First-principles data

scandium gallium aluminum nitride ScGaAl2N4 [P-42m], +3.6% equibiaxial strain in (001)
functional: MACE-MPA-0 (machine-learned potential)
remark: without LO-TO splitting
highest optical phonon frequency at Γ: 673 cm^-1

B20 PtAl [P213]
functional: DFT-PBEsol
remark: without LO-TO splitting
highest optical phonon frequency at Γ: 346 cm^-1

intermetallic TaWMo2 [P2/m]
functional: DFT-PBEsol
remark: without LO-TO splitting
highest optical phonon frequency at Γ: 242 cm^-1

ferroelectric lithium niobate [R3c], under 16 GPa
functional: PET-OMAD-S (machine-learned potential)
remark: without LO-TO splitting
highest optical phonon frequency at Γ: 914 cm^-1
experiment: LiNbO3 (R-3) at ambient pressure: highest zone-centre phonon 738 cm⁻¹ (powder, Raman scattering)